Relaxed structures from a DFT study of interstitial As in Sb2S3 (Pnma)

They can include metastable forms and reference structures, such as a clean host or a free molecule. Learned potentials proposed many of the starting structures, and made any amorphous part.

A periodic cell (AsS36Sb24, charge +3), relaxed in HSE06:
61
Lattice="0 0 -11.2231 0 -11.4668 0 -11.522 0 0" pbc="T T T"
Sb -11.458 -10.247 -11.151
Sb -4.051 -9.949 -11.086
Sb -9.646 -6.889 -10.52
Sb -1.946 -6.864 -10.476
Sb -5.84 -6.764 -10.426
S -9.545 -1.49 -10.088
S -5.74 -1.382 -10.128
S -1.985 -1.222 -10.052
S -5.764 -9.095 -9.493
S -2.011 -9.127 -9.508
S -9.623 -9.072 -9.403
Sb -7.613 -2.544 -8.944
Sb -3.898 -2.487 -8.82
S -7.664 -6.229 -8.712
S -3.849 -6.213 -8.702
S -0.068 -6.229 -8.713
Sb -11.282 -2.59 -8.634
S -0.009 -0.503 -7.367
Sb -11.423 -8.267 -7.327
S -7.638 -0.536 -7.338
S -3.816 -0.517 -7.304
Sb -3.91 -8.222 -7.231
Sb -7.669 -8.2 -7.142
S -9.66 -3.347 -6.718
S -5.701 -3.389 -6.611
S -1.882 -3.427 -6.581
S -9.599 -7.163 -5.968
S -1.937 -7.233 -5.888
S -5.755 -7.132 -5.893
Sb -9.505 -1.108 -5.668
Sb -1.904 -1.19 -5.566
Sb -5.741 -1.149 -5.604
Sb -3.878 -4.504 -5.015
Sb -11.499 -4.545 -4.856
Sb -7.638 -4.586 -4.73
S -0.023 -9.991 -4.598
S -7.748 -9.959 -4.545
S -3.905 -10.03 -4.53
S -7.718 -2.274 -3.936
S -3.788 -2.338 -3.884
S -0.036 -2.364 -3.762
Sb -1.968 -8.702 -3.724
Sb -9.661 -8.886 -3.301
Sb -5.815 -8.876 -3.296
S -1.888 -5.329 -3.224
S -9.546 -5.182 -3.083
S -5.756 -5.149 -3.137
S -1.498 -11.118 -1.884
S -9.617 -10.887 -1.74
S -5.855 -10.837 -1.729
Sb -1.831 -3.442 -1.737
Sb -9.555 -3.168 -1.579
Sb -5.711 -3.162 -1.573
S -3.853 -7.9 -1.053
S -7.734 -7.956 -0.954
S -0.003 -8.018 -0.925
As -2.867 -0.992 -0.847
S -3.814 -4.264 -0.348
S -11.495 -4.24 -0.333
S -7.608 -4.235 -0.303
Sb -7.75 -10.263 -0.121

A periodic cell (AsS36Sb24, charge +2, net moment 1 μB), relaxed in HSE06:
61
Lattice="0 0 -11.2231 0 -11.4668 0 -11.522 0 0" pbc="T T T"
Sb -0.01 -10.362 -11.196
Sb -7.675 -10.325 -11.11
Sb -9.619 -6.98 -10.56
Sb -5.752 -6.918 -10.502
Sb -1.97 -6.908 -10.472
S -1.921 -1.471 -10.159
S -5.766 -1.444 -10.192
S -9.588 -1.556 -10.149
S -9.62 -9.203 -9.507
S -5.808 -9.153 -9.503
S -1.866 -9.109 -9.352
Sb -3.837 -2.502 -8.953
S -11.494 -6.265 -8.75
S -7.674 -6.272 -8.824
S -3.887 -6.281 -8.784
Sb -7.589 -2.552 -8.824
Sb -0.108 -2.585 -8.753
Sb -0.211 -8.326 -7.427
S -11.482 -0.515 -7.421
S -7.679 -0.514 -7.41
S -3.852 -0.529 -7.408
Sb -7.599 -8.229 -7.297
Sb -3.895 -8.282 -7.2
S -1.915 -3.36 -6.715
S -9.556 -3.374 -6.646
S -5.73 -3.348 -6.631
S -9.506 -6.958 -6.108
S -5.761 -7.16 -5.962
S -1.975 -7.232 -6.015
Sb -5.717 -1.053 -5.668
Sb -1.894 -1.162 -5.627
Sb -9.598 -1.135 -5.634
Sb -11.514 -4.533 -4.968
Sb -7.483 -4.256 -5.011
Sb -3.758 -4.535 -4.766
S -3.903 -10.024 -4.576
S -0.047 -10.032 -4.582
S -7.727 -10.038 -4.502
As -8.603 -6.868 -4.065
S -11.508 -2.3 -3.982
S -3.79 -2.236 -3.932
S -7.653 -2.135 -3.888
Sb -1.955 -8.983 -3.328
Sb -5.811 -8.947 -3.309
S -9.817 -5.239 -3.151
S -1.88 -5.165 -3.155
S -5.683 -5.101 -3.163
Sb -9.704 -9.237 -3.079
S -1.948 -10.975 -1.781
S -5.75 -10.942 -1.744
S -9.642 -11.233 -1.583
Sb -5.711 -3.15 -1.582
Sb -1.848 -3.181 -1.582
Sb -9.554 -2.94 -1.111
S -7.76 -8.16 -1.032
S -3.787 -8.063 -0.953
S -0.006 -8.144 -1.017
S -3.779 -4.258 -0.369
S -11.487 -4.301 -0.302
S -7.61 -4.299 -0.34
Sb -3.873 -10.365 -0.138

A periodic cell (AsS36Sb24, charge +1), relaxed in HSE06:
61
Lattice="0 0 -11.2231 0 -11.4668 0 -11.522 0 0" pbc="T T T"
Sb -9.533 -6.884 -10.482
Sb -5.732 -6.898 -10.495
Sb -1.825 -6.857 -10.497
S -6.194 -1.587 -10.153
S -1.509 -1.266 -10.209
S -9.728 -1.453 -10.104
S -1.877 -9.118 -9.568
S -9.566 -9.112 -9.479
S -5.695 -9.135 -9.525
As -3.573 -1.02 -9.354
Sb -4.697 -3.436 -9.314
Sb -7.977 -2.654 -8.882
Sb -0.005 -2.588 -8.809
S -3.751 -6.294 -8.749
S -11.485 -6.216 -8.747
S -7.622 -6.24 -8.739
S -7.791 -0.648 -7.312
S 0.001 -0.592 -7.26
S -3.66 -0.309 -7.252
Sb -11.471 -8.204 -7.226
Sb -7.625 -8.23 -7.235
Sb -3.78 -8.247 -7.146
S -5.745 -3.414 -6.571
S -1.955 -3.424 -6.523
S -9.666 -3.444 -6.437
S -9.541 -7.159 -5.967
S -5.708 -7.15 -5.948
S -1.861 -7.135 -5.928
Sb -5.882 -1.215 -5.552
Sb -9.643 -1.135 -5.586
Sb -1.897 -1.199 -5.517
Sb -7.704 -4.59 -4.823
Sb -0.029 -4.564 -4.839
Sb -3.828 -4.53 -4.849
S -11.499 -9.973 -4.587
S -7.67 -10.015 -4.611
S -3.825 -9.948 -4.556
S -7.625 -2.296 -3.874
S -3.896 -2.311 -3.803
S -0.028 -2.344 -3.772
Sb -9.574 -8.943 -3.333
Sb -5.768 -8.912 -3.337
Sb -1.883 -8.869 -3.325
S -9.575 -5.163 -3.112
S -5.782 -5.21 -3.093
S -1.96 -5.16 -3.05
S -9.543 -10.904 -1.789
S -5.766 -10.897 -1.792
S -1.87 -10.854 -1.811
Sb -5.853 -3.186 -1.697
Sb -1.804 -3.095 -1.712
Sb -9.59 -3.212 -1.53
S -11.463 -7.926 -1.051
S -3.826 -7.848 -1.132
S -7.647 -7.982 -0.99
S -3.857 -4.179 -0.365
S -7.716 -4.33 -0.32
S -11.515 -4.236 -0.332
Sb -3.835 -10.082 -0.157
Sb -11.516 -10.169 -0.06
Sb -7.685 -10.242 -0.06

A periodic cell (AsS36Sb24, net moment 1 μB), relaxed in HSE06:
61
Lattice="0 0 -11.2231 0 -11.4668 0 -11.522 0 0" pbc="T T T"
Sb -7.746 -10.395 -11.164
Sb -3.913 -10.352 -11.193
As -6.495 -4.263 -10.76
Sb -5.789 -7.102 -10.382
Sb -1.94 -6.994 -10.426
Sb -9.651 -7.174 -10.317
S -9.554 -1.509 -10.243
S -1.87 -1.435 -10.211
S -5.684 -1.334 -10.131
S -1.95 -9.226 -9.454
S -5.783 -9.371 -9.397
S -9.659 -9.435 -9.348
Sb -11.477 -2.517 -8.963
Sb -3.796 -2.465 -8.914
Sb -7.648 -2.411 -8.777
S -7.714 -6.422 -8.691
S -3.894 -6.316 -8.726
S -0.058 -6.316 -8.661
S -11.472 -0.533 -7.455
S -3.783 -0.475 -7.42
S -7.657 -0.372 -7.366
Sb -7.687 -8.361 -7.093
Sb -3.856 -8.27 -7.132
Sb -0.03 -8.289 -7.13
S -1.887 -3.368 -6.704
S -9.516 -3.344 -6.699
S -5.74 -3.322 -6.714
S -9.604 -7.229 -5.907
S -5.776 -7.2 -5.903
S -1.948 -7.185 -5.891
Sb -9.574 -1.117 -5.665
Sb -1.894 -1.115 -5.735
Sb -5.731 -1.111 -5.647
Sb -11.465 -4.513 -5.001
Sb -7.601 -4.459 -4.914
Sb -3.757 -4.492 -4.94
S -7.723 -10.026 -4.488
S -3.9 -10.018 -4.515
S -0.042 -10.018 -4.513
S -11.441 -2.279 -4
S -7.63 -2.211 -3.965
S -3.778 -2.218 -4.044
S -9.594 -5.123 -3.286
S -1.854 -5.069 -3.262
Sb -9.657 -8.98 -3.212
Sb -5.802 -8.974 -3.217
Sb -1.965 -8.979 -3.223
S -5.695 -5.074 -3.149
S -1.976 -10.984 -1.757
S -9.652 -10.986 -1.726
S -5.794 -10.968 -1.72
Sb -9.656 -3.179 -1.694
Sb -1.802 -3.066 -1.703
Sb -5.446 -3.099 -1.633
S -3.87 -8.096 -0.953
S -0.061 -8.131 -0.982
S -7.736 -8.145 -0.902
S -3.578 -4.217 -0.458
S -0.021 -4.223 -0.477
S -8.438 -4.85 -0.317
Sb -0.086 -10.376 0.001

A periodic cell (AsS36Sb24, charge -1), relaxed in HSE06:
61
Lattice="0 0 -11.2231 0 -11.4668 0 -11.522 0 0" pbc="T T T"
Sb -7.719 -10.216 -11.152
Sb -11.495 -10.199 -11.137
Sb -9.561 -6.873 -10.258
Sb -5.794 -6.819 -10.271
Sb -1.786 -6.817 -10.259
S -9.633 -1.495 -10.101
S -5.804 -1.539 -10.146
S -1.941 -1.527 -10.142
S -9.597 -9.182 -9.402
S -5.795 -9.019 -9.18
S -1.837 -9.035 -9.198
Sb -7.728 -2.603 -8.862
Sb -3.87 -2.577 -8.895
Sb -0.016 -2.589 -8.86
S -3.807 -6.164 -8.527
S -11.353 -6.228 -8.441
S -7.812 -6.225 -8.444
S -7.654 -0.592 -7.397
S -3.864 -0.588 -7.384
S -0.066 -0.576 -7.391
Sb -3.817 -8.27 -7.25
Sb -11.492 -8.291 -7.067
Sb -7.658 -8.297 -7.107
S -9.603 -3.436 -6.658
S -5.752 -3.466 -6.587
S -1.954 -3.454 -6.583
S -5.758 -7.268 -5.812
S -1.883 -7.262 -5.788
S -9.577 -7.277 -5.652
Sb -5.81 -1.205 -5.652
Sb -1.941 -1.193 -5.654
Sb -9.632 -1.178 -5.624
Sb -11.492 -4.536 -4.851
Sb -7.726 -4.541 -4.866
Sb -3.845 -4.53 -4.838
S -11.385 -10.281 -4.596
S -7.824 -10.308 -4.603
S -3.888 -10.1 -4.582
S -11.506 -2.268 -3.919
S -7.724 -2.274 -3.919
S -3.848 -2.302 -3.855
Sb -9.601 -9.024 -3.497
Sb -5.824 -8.934 -3.457
Sb -1.936 -8.94 -3.456
S -9.608 -5.148 -3.102
S -5.854 -5.11 -3.142
S -1.834 -5.109 -3.127
S -3.862 -7.451 -2.468
S -5.73 -10.896 -1.718
S -1.973 -10.91 -1.714
S -9.593 -10.895 -1.555
Sb -9.593 -3.18 -1.562
Sb -5.771 -3.174 -1.567
Sb -1.887 -3.169 -1.561
S -7.6 -7.942 -0.795
S -0.045 -7.942 -0.821
As -3.8 -8.034 -0.369
S -3.83 -4.291 -0.372
S -11.494 -4.279 -0.315
S -7.689 -4.281 -0.324
Sb -3.853 -10.626 -0.097

A periodic cell (AsS36Sb24, charge -2, net moment 1 μB), relaxed in HSE06 with forces of up to 0.11 eV/Å left:
61
Lattice="0 0 -11.2231 0 -11.4668 0 -11.522 0 0" pbc="T T T"
Sb -5.716 -6.968 -10.387
Sb -1.946 -6.954 -10.391
Sb -9.596 -6.858 -10.277
S -5.813 -1.599 -10.098
S -1.922 -1.568 -10.075
S -9.609 -1.512 -10.045
S -9.612 -9.187 -9.479
S -5.837 -9.037 -9.074
S -1.831 -9.04 -9.096
Sb -7.755 -2.645 -8.776
Sb -3.837 -2.602 -8.771
Sb -11.5 -2.604 -8.741
S -3.823 -6.159 -8.567
S -11.383 -6.195 -8.538
S -7.821 -6.199 -8.528
S -7.637 -0.594 -7.367
S -3.861 -0.569 -7.358
S -0.033 -0.549 -7.363
Sb -3.836 -8.23 -7.258
Sb -7.648 -8.242 -7.172
Sb -0.028 -8.243 -7.174
S -9.597 -3.405 -6.614
S -1.927 -3.413 -6.575
S -5.741 -3.442 -6.535
S -5.781 -7.187 -5.837
S -1.876 -7.201 -5.815
S -9.592 -7.145 -5.642
Sb -5.765 -1.18 -5.599
Sb -1.887 -1.177 -5.592
Sb -9.576 -1.13 -5.588
Sb -11.487 -4.507 -4.757
Sb -7.691 -4.504 -4.762
S -11.42 -10.188 -4.666
S -7.857 -10.218 -4.69
Sb -3.864 -4.517 -4.736
S -3.897 -10.046 -4.599
S -11.513 -2.22 -3.88
S -7.711 -2.214 -3.878
S -3.815 -2.254 -3.843
Sb -9.62 -8.851 -3.695
Sb -5.817 -8.862 -3.471
Sb -1.942 -8.89 -3.477
S -1.84 -5.068 -3.057
S -5.818 -5.018 -3.072
S -9.6 -5.091 -3.032
S -3.891 -7.463 -2.341
S -5.886 -10.968 -1.917
S -1.837 -11.014 -1.924
S -9.61 -10.898 -1.596
Sb -9.573 -3.126 -1.444
Sb -1.899 -3.111 -1.438
Sb -5.686 -3.02 -1.375
S -7.578 -7.976 -0.861
S -0.101 -7.972 -0.892
Sb -3.863 -11.357 -0.476
As -3.833 -8.449 -0.34
S -11.477 -4.266 -0.264
S -7.661 -4.251 -0.289
S -3.815 -4.303 -0.307
Sb -11.5 -10.232 -0.04
Sb -7.738 -10.248 -0.036

A periodic cell (AsS36Sb24, charge -3), relaxed in HSE06:
61
Lattice="0 0 -11.2231 0 -11.4668 0 -11.522 0 0" pbc="T T T"
Sb -5.66 -6.961 -10.49
Sb -1.929 -6.952 -10.534
Sb -9.574 -6.859 -10.133
S -5.816 -1.54 -10.1
S -2.067 -1.543 -10.132
S -9.558 -1.532 -9.982
S -9.595 -9.132 -9.221
S -5.734 -9.035 -9.166
S -1.908 -9.019 -9.219
Sb -7.713 -2.881 -9.077
Sb -3.808 -2.611 -8.759
S -3.811 -6.167 -8.587
S -7.755 -6.214 -8.462
Sb -11.426 -2.647 -8.481
S -11.445 -6.167 -8.446
Sb -3.893 -8.286 -7.412
S -7.507 -0.669 -7.378
S -3.898 -0.573 -7.368
S -0.161 -0.46 -7.42
Sb -7.704 -8.331 -7.222
Sb -0.03 -8.274 -7.229
S -9.683 -3.333 -6.811
S -1.934 -3.408 -6.602
S -5.701 -3.517 -6.448
S -5.754 -7.231 -5.845
S -9.59 -7.269 -5.717
S -1.882 -7.233 -5.721
Sb -5.713 -1.169 -5.68
Sb -9.372 -1.06 -5.66
Sb -1.736 -1.204 -5.56
S -7.972 -10.253 -4.704
Sb -4.197 -4.599 -4.675
Sb -0.024 -4.563 -4.657
Sb -7.847 -4.532 -4.708
S -0.046 -10.166 -4.626
S -3.912 -10.082 -4.481
S -7.843 -2.171 -3.977
S -11.486 -2.222 -3.942
Sb -9.682 -8.898 -3.679
S -3.771 -2.372 -3.726
Sb -5.8 -8.704 -3.576
Sb -1.978 -8.718 -3.641
S -6.108 -5.031 -3.107
S -1.718 -5.184 -2.978
S -9.624 -5.088 -2.968
S -4.021 -7.19 -2.536
S -5.946 -10.864 -1.856
S -1.713 -11.177 -1.819
S -9.627 -10.917 -1.623
Sb -1.749 -3.221 -1.435
Sb -5.158 -2.32 -1.355
Sb -9.607 -3.133 -1.207
S -0.033 -8.028 -0.833
S -7.619 -7.942 -0.806
As -3.811 -8.351 -0.607
S -3.772 -4.195 -0.389
Sb -3.664 -0.01 -0.298
Sb -7.654 -10.289 -0.147
Sb -0.033 -10.336 -0.084
S -11.456 -4.348 -0.117
S -7.832 -4.287 -0.063

A periodic cell (AsS36Sb24, charge +5), relaxed in DD-RSH-CAM with forces of up to 0.11 eV/Å left:
61
Lattice="0 0 -11.2231 0 -11.4668 0 -11.522 0 0" pbc="T T T"
Sb -5.805 -6.982 -10.632
Sb -9.654 -6.969 -10.373
Sb -1.954 -6.991 -10.388
S -9.814 -1.363 -10.208
S -1.756 -1.407 -10.201
S -5.74 -1.468 -10.108
Sb -0.026 -10.972 -9.732
S -5.789 -9.303 -9.641
S -9.644 -9.294 -9.362
S -1.932 -9.295 -9.338
S -7.718 -6.384 -8.803
S -3.862 -6.39 -8.801
Sb -11.506 -2.695 -8.835
S -0.026 -6.257 -8.683
Sb -7.596 -2.461 -8.698
Sb -3.869 -2.462 -8.725
S -0.008 -0.499 -7.466
S -7.716 -0.407 -7.341
S -3.769 -0.421 -7.342
Sb -7.624 -8.291 -7.121
Sb -3.906 -8.292 -7.124
Sb 0.001 -8.231 -7.102
S -5.761 -3.255 -6.875
S -1.872 -3.356 -6.606
S -9.602 -3.341 -6.618
S -1.994 -7.161 -5.92
S -9.522 -7.149 -5.92
S -5.766 -7.1 -5.947
Sb -5.735 -1.034 -5.729
Sb -9.45 -1.184 -5.453
Sb -2.02 -1.192 -5.459
Sb -11.479 -4.474 -4.92
Sb -7.647 -4.533 -4.765
Sb -3.792 -4.549 -4.77
S -0.045 -9.855 -4.717
S -7.686 -9.991 -4.569
S -3.919 -10 -4.568
S -3.857 -2.213 -3.954
S -7.631 -2.201 -3.935
S -11.497 -2.303 -3.824
Sb -9.613 -8.752 -3.542
Sb -1.99 -8.757 -3.538
Sb -5.797 -8.893 -3.261
S -9.519 -5.18 -3.16
S -1.933 -5.192 -3.169
S -5.728 -5.084 -3.102
S -9.72 -10.959 -2.052
S -1.85 -10.971 -2.053
S -5.789 -10.957 -1.789
Sb -9.558 -3.232 -1.567
Sb -1.87 -3.233 -1.578
Sb -5.714 -3.175 -1.358
S -0.031 -8.083 -1.191
As -0.028 -10.236 -1.087
S -7.749 -8.087 -0.998
S -3.821 -8.085 -1.003
S -11.477 -4.353 -0.364
S -7.646 -4.309 -0.252
S -3.767 -4.307 -0.263
Sb -3.959 -10.325 -0.052
Sb -7.626 -10.319 -0.032

A periodic cell (AsS36Sb24, charge +4, net moment 1 μB), relaxed in DD-RSH-CAM:
61
Lattice="0 0 -11.2231 0 -11.4668 0 -11.522 0 0" pbc="T T T"
Sb -5.798 -6.949 -10.648
Sb -9.627 -6.927 -10.437
Sb -1.958 -6.946 -10.447
S -5.751 -1.467 -10.092
S -1.78 -1.463 -10.128
S -9.763 -1.434 -10.125
S -5.789 -9.268 -9.665
Sb -0.024 -10.952 -9.633
S -9.582 -9.224 -9.425
S -1.988 -9.23 -9.407
S -3.875 -6.351 -8.833
S -7.696 -6.345 -8.833
Sb -11.508 -2.742 -8.803
S -0.021 -6.24 -8.737
Sb -7.629 -2.473 -8.725
Sb -3.875 -2.484 -8.732
S -11.516 -0.656 -7.309
S -3.774 -0.46 -7.318
S -7.714 -0.447 -7.315
Sb -7.637 -8.264 -7.165
Sb -3.888 -8.263 -7.17
Sb -11.52 -8.195 -7.148
S -5.755 -3.302 -6.775
S -9.583 -3.398 -6.564
S -1.893 -3.407 -6.551
S -9.537 -7.119 -5.964
S -5.764 -7.082 -5.98
S -1.976 -7.128 -5.964
Sb -5.736 -1.091 -5.672
Sb -9.478 -1.205 -5.453
Sb -1.994 -1.209 -5.456
Sb -11.486 -4.51 -4.875
S -0.044 -9.846 -4.752
Sb -3.804 -4.556 -4.767
Sb -7.646 -4.549 -4.759
S -7.688 -9.975 -4.604
S -3.913 -9.98 -4.6
S -3.865 -2.252 -3.897
S -7.623 -2.245 -3.885
S -11.5 -2.318 -3.809
Sb -9.615 -8.76 -3.552
Sb -1.984 -8.765 -3.541
Sb -5.794 -8.883 -3.304
S -9.529 -5.191 -3.123
S -1.93 -5.2 -3.131
S -5.732 -5.129 -3.065
S -9.731 -10.921 -2.074
S -1.839 -10.932 -2.074
S -5.791 -10.937 -1.822
Sb -9.559 -3.229 -1.556
Sb -1.876 -3.229 -1.567
Sb -5.719 -3.195 -1.403
S -0.027 -8.04 -1.232
S -3.82 -8.064 -1.051
As -0.027 -10.204 -1.028
S -7.748 -8.06 -1.048
S -11.48 -4.34 -0.348
S -3.772 -4.296 -0.255
S -7.653 -4.3 -0.246
Sb -7.638 -10.287 -0.06
Sb -3.954 -10.298 -0.077

A periodic cell (AsS36Sb24, charge +3), relaxed in DD-RSH-CAM:
61
Lattice="0 0 -11.2231 0 -11.4668 0 -11.522 0 0" pbc="T T T"
Sb -11.451 -10.247 -11.153
Sb -4.064 -9.947 -11.087
Sb -9.651 -6.881 -10.516
Sb -1.952 -6.858 -10.484
Sb -5.825 -6.767 -10.437
S -9.546 -1.486 -10.101
S -5.741 -1.385 -10.129
S -1.978 -1.212 -10.042
S -5.773 -9.099 -9.483
S -2.013 -9.126 -9.509
S -9.618 -9.073 -9.408
Sb -7.617 -2.545 -8.945
Sb -3.901 -2.492 -8.812
S -7.662 -6.235 -8.72
S -3.849 -6.203 -8.702
S -0.071 -6.232 -8.713
Sb -11.293 -2.585 -8.653
S -0.013 -0.5 -7.368
Sb -11.433 -8.268 -7.312
S -7.638 -0.536 -7.339
S -3.817 -0.512 -7.308
Sb -3.9 -8.215 -7.233
Sb -7.676 -8.199 -7.137
S -9.659 -3.356 -6.705
S -5.7 -3.39 -6.612
S -1.881 -3.427 -6.59
S -9.605 -7.158 -5.958
S -1.935 -7.236 -5.879
S -5.755 -7.137 -5.888
Sb -9.509 -1.106 -5.669
Sb -1.908 -1.189 -5.566
Sb -5.741 -1.144 -5.603
Sb -3.874 -4.52 -5.003
Sb -11.49 -4.551 -4.862
Sb -7.633 -4.588 -4.737
S -7.742 -9.962 -4.553
S -0.027 -9.997 -4.594
S -3.909 -10.032 -4.541
S -7.713 -2.271 -3.933
S -3.784 -2.341 -3.879
S -0.038 -2.364 -3.762
Sb -1.973 -8.712 -3.719
Sb -9.655 -8.88 -3.306
Sb -5.816 -8.875 -3.296
S -1.894 -5.337 -3.223
S -9.544 -5.184 -3.086
S -5.75 -5.151 -3.13
S -1.496 -11.12 -1.89
S -9.614 -10.884 -1.747
S -5.85 -10.841 -1.727
Sb -1.837 -3.437 -1.74
Sb -9.554 -3.168 -1.578
Sb -5.706 -3.156 -1.568
S -3.842 -7.895 -1.066
S -7.734 -7.953 -0.956
S -0.01 -8.016 -0.941
As -2.871 -0.985 -0.836
S -3.812 -4.26 -0.338
S -11.495 -4.24 -0.33
S -7.603 -4.238 -0.296
Sb -7.749 -10.264 -0.111

A periodic cell (AsS36Sb24, charge +2, net moment 1 μB), relaxed in DD-RSH-CAM:
61
Lattice="0 0 -11.2231 0 -11.4668 0 -11.522 0 0" pbc="T T T"
Sb -0.032 -10.364 -11.186
Sb -7.667 -10.343 -11.142
Sb -9.618 -6.983 -10.551
Sb -5.744 -6.918 -10.513
Sb -1.958 -6.92 -10.468
S -9.597 -1.564 -10.169
S -5.762 -1.45 -10.192
S -1.92 -1.467 -10.167
S -9.62 -9.202 -9.49
S -5.804 -9.158 -9.502
S -1.867 -9.139 -9.391
Sb -3.832 -2.506 -8.95
S -7.673 -6.266 -8.827
S -3.872 -6.292 -8.789
Sb -7.608 -2.551 -8.82
Sb -0.076 -2.582 -8.781
S -11.502 -6.268 -8.744
Sb -0.17 -8.315 -7.372
S -11.491 -0.516 -7.421
S -7.679 -0.508 -7.409
S -3.848 -0.533 -7.397
Sb -7.586 -8.242 -7.325
Sb -3.876 -8.285 -7.195
S -9.56 -3.366 -6.652
S -1.919 -3.371 -6.679
S -5.733 -3.35 -6.617
S -9.518 -6.941 -6.135
S -5.754 -7.165 -5.971
S -1.965 -7.22 -5.993
Sb -5.723 -1.051 -5.652
Sb -1.898 -1.153 -5.625
Sb -9.602 -1.128 -5.632
Sb -0.01 -4.524 -4.96
Sb -7.473 -4.267 -4.984
Sb -3.758 -4.526 -4.784
S -3.901 -10.022 -4.582
S -0.048 -10.02 -4.584
S -7.728 -10.026 -4.53
As -8.621 -6.873 -4.084
S -11.5 -2.291 -3.957
S -3.804 -2.227 -3.923
S -7.66 -2.129 -3.868
Sb -1.96 -8.97 -3.324
Sb -5.818 -8.939 -3.321
S -5.702 -5.094 -3.157
Sb -9.697 -9.24 -3.076
S -9.829 -5.262 -3.128
S -1.882 -5.16 -3.148
S -1.948 -10.97 -1.777
S -5.758 -10.942 -1.757
S -9.624 -11.245 -1.595
Sb -1.86 -3.171 -1.58
Sb -5.709 -3.14 -1.571
Sb -9.552 -2.968 -1.148
S -11.515 -8.151 -1.035
S -7.762 -8.154 -1.04
S -3.8 -8.058 -0.971
S -3.784 -4.262 -0.357
S -11.489 -4.302 -0.303
S -7.607 -4.292 -0.323
Sb -3.87 -10.359 -0.125

A periodic cell (AsS36Sb24, charge +1), relaxed in DD-RSH-CAM:
61
Lattice="0 0 -11.2231 0 -11.4668 0 -11.522 0 0" pbc="T T T"
Sb -9.533 -6.882 -10.483
Sb -5.733 -6.896 -10.497
Sb -1.825 -6.854 -10.5
S -6.189 -1.585 -10.156
S -1.511 -1.262 -10.212
S -9.73 -1.452 -10.109
S -1.878 -9.118 -9.567
S -9.566 -9.115 -9.476
S -5.694 -9.137 -9.524
As -3.575 -1.016 -9.355
Sb -4.695 -3.444 -9.31
Sb -7.975 -2.657 -8.888
Sb -0.007 -2.59 -8.812
S -3.751 -6.29 -8.747
S -11.485 -6.213 -8.745
S -7.623 -6.238 -8.737
S -7.79 -0.646 -7.315
S 0.001 -0.59 -7.261
S -3.661 -0.302 -7.253
Sb -11.47 -8.206 -7.225
Sb -7.624 -8.233 -7.234
Sb -3.78 -8.249 -7.141
S -5.746 -3.418 -6.569
S -1.954 -3.426 -6.525
S -9.664 -3.447 -6.44
S -9.54 -7.159 -5.962
S -5.708 -7.147 -5.943
S -1.859 -7.133 -5.924
Sb -5.881 -1.213 -5.553
Sb -9.641 -1.135 -5.585
Sb -1.895 -1.198 -5.515
Sb -7.705 -4.591 -4.824
Sb -0.028 -4.566 -4.841
Sb -3.828 -4.533 -4.849
S -11.501 -9.976 -4.592
S -7.671 -10.018 -4.615
S -3.826 -9.951 -4.56
S -7.627 -2.293 -3.871
S -3.895 -2.31 -3.801
S -0.027 -2.34 -3.772
Sb -9.575 -8.942 -3.334
Sb -5.769 -8.911 -3.338
Sb -1.884 -8.866 -3.327
S -9.576 -5.165 -3.109
S -5.782 -5.211 -3.093
S -1.958 -5.161 -3.049
S -9.543 -10.908 -1.79
S -5.764 -10.901 -1.792
S -1.871 -10.857 -1.813
Sb -5.851 -3.182 -1.697
Sb -1.807 -3.093 -1.71
Sb -9.592 -3.209 -1.527
S -11.463 -7.924 -1.053
S -3.827 -7.845 -1.135
S -7.647 -7.981 -0.991
S -3.857 -4.186 -0.367
S -7.716 -4.331 -0.317
S -11.518 -4.237 -0.327
Sb -3.833 -10.083 -0.155
Sb -11.515 -10.172 -0.059
Sb -7.684 -10.245 -0.057

A periodic cell (AsS36Sb24, net moment 1 μB), relaxed in DD-RSH-CAM:
61
Lattice="0 0 -11.2231 0 -11.4668 0 -11.522 0 0" pbc="T T T"
Sb -7.745 -10.398 -11.163
Sb -3.913 -10.355 -11.192
Sb -0.086 -10.378 -11.222
As -6.5 -4.266 -10.755
Sb -5.789 -7.101 -10.38
Sb -1.94 -6.991 -10.428
Sb -9.651 -7.174 -10.316
S -9.551 -1.509 -10.248
S -1.869 -1.434 -10.215
S -5.681 -1.334 -10.135
S -1.95 -9.226 -9.454
S -5.783 -9.376 -9.392
S -9.66 -9.438 -9.345
Sb -11.476 -2.521 -8.966
Sb -3.796 -2.469 -8.914
Sb -7.647 -2.414 -8.775
S -7.713 -6.421 -8.688
S -3.895 -6.313 -8.725
S -0.058 -6.313 -8.66
S -11.472 -0.532 -7.458
S -3.783 -0.474 -7.422
S -7.656 -0.368 -7.366
Sb -7.686 -8.365 -7.09
Sb -3.854 -8.271 -7.129
Sb -0.029 -8.29 -7.128
S -1.885 -3.37 -6.706
S -9.516 -3.346 -6.701
S -5.74 -3.323 -6.717
S -9.603 -7.226 -5.903
S -5.774 -7.198 -5.899
S -1.947 -7.182 -5.887
Sb -9.575 -1.115 -5.664
Sb -1.893 -1.113 -5.734
Sb -5.731 -1.107 -5.647
Sb -11.464 -4.515 -5.001
Sb -7.602 -4.461 -4.916
Sb -3.757 -4.494 -4.942
S -7.724 -10.028 -4.491
S -3.902 -10.02 -4.519
S -0.044 -10.02 -4.517
S -11.441 -2.277 -3.998
S -7.631 -2.209 -3.965
S -3.778 -2.217 -4.042
S -9.593 -5.124 -3.284
S -1.854 -5.071 -3.26
Sb -9.659 -8.978 -3.213
Sb -5.803 -8.971 -3.218
Sb -1.966 -8.976 -3.223
S -5.694 -5.074 -3.151
S -1.977 -10.987 -1.759
S -9.651 -10.988 -1.728
S -5.794 -10.97 -1.722
Sb -9.654 -3.173 -1.695
Sb -1.802 -3.064 -1.699
Sb -5.447 -3.094 -1.636
S -3.872 -8.093 -0.954
S -0.061 -8.129 -0.984
S -7.734 -8.143 -0.902
S -3.582 -4.217 -0.457
S -0.018 -4.223 -0.473
S -8.442 -4.856 -0.318
